TiS3 in P2_1/m, +0.75% biaxial strain in the (001) plane; DFT-r2SCAN; theoretical largest gap near EF: 0.583 eV; theoretical ε(lowest unoccupied) − ε(highest occupied): 0.583 eV [experimental value: unstrained TiS3 (P21/m): band gap = 1.3 eV]
MgSiAs2(010) surface in Pna2_1, 8.4 Å thick; HSE06@PBE; theoretical Eg^dir: 2.063 eV [experimental value: bulk MgSiAs2 (I-42d): band gap = 1.83 eV]
CaIn in I4/mmm; DFT (LDA); theoretical Eg: 0.00 eV
wurtzite InP, P-site Ge, 5.56% Ge-doped; DFT-PBE (remark: doubtful); total spin moment ms of the cell: 0.222 μ_B; maximum local spin moment: 0.032 μ_B
MoN in P6_3/mmc; DFT-r2SCAN; atomic volume: 10.0 A^3/atom [experimental value: MoN (P63mc): volume = 10.01 Å³/atom (diffraction)]
cubic SnTe; DFT-PBE; atomic volume: 33.4 A^3/atom [experimental value: volume = 31.45 Å³/atom (diffraction)]
Li3Ga2(0001) surface in R-3m, 9.2 Å thick; DFT-PBE; work function: 4.16 eV
NiCuZn2 in Pmmm, Ni-site Pd, biaxial ε∥ = -2.4% on (010) ≡ {001}_tet, doping level 1/8; DFT-PBE; energy of substitution: -0.44 eV
W(110) surface in Im-3m, 6.7 Å thick; DFT-PBEsol; surface energy σ: 3.68 J m-2 [experimental value: W (bcc, Im-3m): mean surface energy = 2.8 J/m²]
NbSnPtSe5S, sheet; optB88-vdW; ΔHf: -0.40 eV/atom
SnGeTe2(010) surface in Cm, 6.4 Å thick; DFT (LDA); slab thickness d between the centres of the outermost atoms: 4.252 Å; minimum nearest-neighbour distance: 2.558 Å
Al4P3As(11-20) surface in R3m, 3.9 Å thick; PBE+D3 (remark: doubtful: it includes the strain energy of another functional's geometry); surface energy σ: 0.85 J m-2
WMoSe4 in C2/m, ultrathin sheet, layer number N = 1; PBE+D3(BJ) (remark: doubtful); CBM effective mass: 0.68 m0
alpha-CsSO2F(010) surface, 12.6 Å thick; DFT-HSE06; theoretical Eg^dir: 5.867 eV
rock-salt LaSe in Fm-3m, (001) surface, 9.2 Å film; BLYP; work function: 1.83 eV
V2TaMoSi4 in Pmm2, vanadium-site Zr (next to 6 Si, 4 Ta and 2 V), 25% Zr-doped; DFT-PBE; average DOS within approximately ±0.4 eV of the Fermi level: 0.573 states/eV per atom
B-type Sc2O3, neutral Sc vacancy (site 3 of 3), supercell of 45 atoms; DFT-PBEsol (remark: doubtful: the moment doesn't fit the electron count, so bands are partly filled on this k-mesh); total spin moment ms of the cell: 2.876 μ_B; maximum local spin moment: 0.390 μ_B
GaSb, (100) thin film, film thickness ~11 Å; rev-vdW-DF2; average DOS within approximately ±0.2 eV of the Fermi level: 0.361 states/eV per atom
In6Se5S in Cm, ultrathin sheet, layer number N = 1; PBE+D3(BJ); average distance from each atom to its closest neighbor: 2.622 Å; out-of-plane distance between the outermost atoms: 5.422 Å; a-axis lattice constant: 6.928 Å
CuPt-type InGaAs2(11-20) surface, 6.2 Å thick; DFT-r2SCAN; E_vac − E_CBM: 4.57 eV
SrLa, (11-20) film, about 12 Å thick, with Ca for the outermost Sr; DFT-PBEsol; average distance from each atom to its closest neighbor: 3.515 Å; out-of-plane distance between the outermost atoms: 9.863 Å; distance from a substituent to the closest unsubstituted atom of the slab: 3.828 Å
Ge3Si3N8 in Imm2, C substituting for N (site 4 of 4), 1 in 16; DFT-r2SCAN; energy of substitution: 3.75 eV
HfZrCN in P21/m, (010) surface, 4.9 Å film; DFT-PBE; average DOS within approximately ±0.2 eV of the Fermi level: 0.409 states/eV per atom
Ge4Sn in Imm2; DFT-r2SCAN; atomic volume: 25.1 A^3/atom
Pb4SO3 in Pm; DFT-r2SCAN (remark: doubtful: it includes the strain energy of another functional's geometry); energy of mixing ΔE_mix (reference states: PbO and PbS, both in space group Pbcm): 154.7 meV/atom
Sn2SiGeO8 in Immm, neutral O vacancy (next to 1 Ge, 1 Si and 1 Sn), supercell of 24 atoms; DFT-r2SCAN; average nearest-neighbor outward relaxation at the defect site: -0.178 Å; max. displacement of host atoms: 0.701 Å
W2Re, (001) thin film, approximately 13 Å thick, {110} in cubic notation; DFT-PBEsol; work function: 5.07 eV
3R-MoSeS in R3m; DFT (LDA); energy of mixing ΔE_mix (reference states: MoS2 and MoSe2, both in space group R3m): 3.209 meV/atom
bcc Mo(110) surface, 4.5 Å thick; LDA (VWN) (remark: doubtful: it includes the strain energy of another functional's geometry); surface energy σ: 3.10 J m-2 [experimental value: Mo (bcc, Im-3m): mean surface energy = 2.2 J/m²]
beta-Si3N4 in P6_3/m, Si-site Al, site fraction 1/12; DFT-PBEsol (remark: doubtful: the moment doesn't fit the electron count, so bands are partly filled on this k-mesh); theoretical largest gap near EF: 4.114 eV; theoretical ε(lowest unoccupied) − ε(highest occupied): 0.000 eV [experimental value: undoped Si3N4 (amorphous): band gap = 5.0 eV (298 K)]
WMoO6 in P4/nmm, Ta substituting for Mo, 1 in 4; DFT-r2SCAN; theoretical largest gap near EF: 0.534 eV; theoretical ε(lowest unoccupied) − ε(highest occupied): 0.000 eV
MnPd2Li in Fm-3m; WC; average DOS within approximately ±0.4 eV of the Fermi level: 0.331 states/eV per atom; spin polarisation near the Fermi level: -8.62 %; maximum local spin moment: 3.816 μ_B